{"formula": "Sr2FeTaO6", "sg": "P4/mmm", "xc": "SevenNet-l3i5 (machine-learned potential)", "B0 [GPa]": 151}
{"formula": "tetragonal NbN", "sg": "I4₁md", "xc": "GGA-PBEsol", "B0 [GPa]": 339, "observed": "NbN (hexagonal epsilon-NbN, P63/mmc): bulk modulus = 373.3 GPa (ceramic, 300 K, ultrasonic interferometry)"}
{"formula": "rutile SnO2", "sg": "P42/mnm", "xc": "MACE-MPA-0+D3(BJ) (machine-learned potential)", "B0 [GPa]": 183, "observed": "bulk modulus = 212.3 GPa (single crystal, 298 K, ultrasonic pulse superposition)"}
{"formula": "L12 Ni₃Pt", "xc": "rVV10", "B0 [GPa]": 194}
{"formula": "rhombohedral Y₂Sc₂GaN₅", "sg": "R3m", "xc": "SevenNet-l3i5 (machine-learned potential)", "B0 [GPa]": 185}
{"formula": "rhombohedral Zr₃Si₃N₈", "sg": "R3", "xc": "PET-OMat-S (machine-learned potential)", "B0 [GPa]": 147}
{"formula": "wurtzite CdSe", "sg": "P6₃mc", "xc": "GGA-PBE", "B0 [GPa]": 45, "observed": "bulk modulus = 53.2 GPa (ultrasonics)"}
{"formula": "Fe5CoB6", "sg": "Amm2", "xc": "PET-OMat-S (machine-learned potential)", "B0 [GPa]": 256}
{"formula": "orthorhombic SnPb₃Ge₄", "sg": "Pmm2", "xc": "MACE-MPA-0 (machine-learned potential)", "B0 [GPa]": 33}
{"formula": "TiP-type ZrAs", "xc": "PET-OMat-S (machine-learned potential)", "B0 [GPa]": 115}
{"formula": "cubic CsGeCl₃", "sg": "Pm-3m", "case": "using the CsGeBr₃ cell parameters", "xc": "GGA-PBEsol", "B0 [GPa]": 15}
{"formula": "rhombohedral MgCdHfGeO₆", "sg": "R3", "xc": "SevenNet-0 (machine-learned potential)", "B0 [GPa]": 170}